DFT results

- Ba3Sr4O7 in Immm, -3.6% uniaxial strain along [001]: PBEsol0+SOC computed smallest direct gap 4.374 eV
- MgH4O2Cl2 in C2/m: r2SCAN+D3(BJ) volume 12.2 Å³/atom; vs measured: volume 12.65 Å³/atom (298 K, diffraction)